trigonal HfSn₄Se₁₀ [P3̄m1], uniaxial [11̄00] strain of -4.5%, laterally clamped by HSE06+D3 -> average distance from each atom to its closest neighbor 2.640 Å, smallest first-neighbour distance of hafnium 2.633 Å, longest Hf bond length in the first coordination shell 2.665 Å
Y4H11F [Cm] by DFT-PBEsol -> heat of formation -0.95 eV atom⁻¹
orthorhombic K₂Li₄SbAs [Pmm2], +2.25% (001) biaxial strain by DFT-HSE06 -> calculated smallest valence-to-conduction band gap at the same k-point 1.352 eV, median of the energy distribution of optical transitions 4.205 eV, strain energy 3.668 meV per atom, average in-plane stress (tensile positive) 1.062 GPa
natrochalcite-type RbH₃Cu₂S₂O₁₀, same cell size and shape as KH₃Cu₂S₂O₁₀ by DFT-PBEsol -> calculated energy gap 0.34 eV
tetragonal AgCu₃Al₃ [I4mm] by DFT-HSE06 -> volume per atom 14.0 Å³/atom
hexagonal HgCu₅ [P6̄2m] by BLYP -> lowest q = 0 optical phonon frequency ν_opt (minus sign if imaginary) 92.31 1/cm
D023 MnPd3 [I4/mmm] by DFT-PBEsol (remark: not the ground state) -> volume per atom 14.4 Å³/atom; vs observed: volume = 14.83 Å³/atom (diffraction)
monoclinic CuZrPO₅ [C2/c] by DFT-PBEsol (remark: doubtful) -> directional harmonic mean hole mass ⟨1/mh*⟩⁻¹ 5.122 m₀